Simulation summary

At the r2SCAN+D4 level, Cs3Tl2InO6 (space group C2/m) shows a mean electronic dielectric constant ε∞ of 4.811 and a n∞ (orientational average) of 2.193.
At the LDA level, rhombohedral Mg₃N₂ (space group R3̄c) shows a mean electronic dielectric constant ε∞ of 6.025 and a n∞ (orientational average) of 2.454. Experiment gives Mg3N2 (Ia-3) a refractive index of 2.3 (film, at 886 nm, spectroscopic ellipsometry).
According to r2SCAN, monoclinic PbSnAg₂Br₆ (space group Cm) has a mean electronic dielectric constant ε∞ of 4.012 and a n∞ (orientational average) of 2.003.
At the PBEsol level, monoclinic Ag₂B₂TeS₂Se (space group C2) shows a mean electronic dielectric constant ε∞ of 10.21 and a n∞ (orientational average) of 3.195.
At the r2SCAN level, KNaNb2O6 (space group Pm) shows a mean electronic dielectric constant ε∞ of 4.839 and a n∞ (orientational average) of 2.200. As measured, KNaNb2O6 (alloy, Amm2) has an electronic permittivity of 4.8 (99% dense, 295 K, oscillator fit to infrared reflectivity and THz spectra). As measured, Na0.5K0.5NbO3 (alloy, Amm2) has a refractive index of 2.23 (film, at 670 nm, along c, 298 K, approximate value, waveguide refractometry).
At the LDA level, rhombohedral HgCaBr₂ (space group R3̄m) shows a mean electronic dielectric constant ε∞ of 3.458, a n∞ (orientational average) of 1.859, a birefringence (ne − no) of -0.065 and a lowest ω_opt(Γ) (< 0 if imaginary) of 26.28 cm⁻¹.
At the r2SCAN level, zinc-blende CdTe (space group F-43m) (remark: doubtful) shows a mean electronic dielectric constant ε∞ of 7.527, a Tr(κL)/3 at 300 K of 6.309 W/m·K, an isotopically pure lattice thermal conductivity κ_pure at 300 K, averaged over x, y and z of 6.444 W/m·K and a n∞ (orientational average) of 2.744. When CdTe (F-43m) is measured, the electronic permittivity is 7.2 (cubic), the thermal conductivity is 5.9 W/(m K) (300 K) and the refractive index is 2.67 (at 2000 nm).
At the LDA level, tetragonal Nb₂CaSrN₂O₄ (space group I4mm) shows a mean electronic dielectric constant ε∞ of 5.324, a n∞ (orientational average) of 2.308 and a birefringence (ne − no) of 0.054.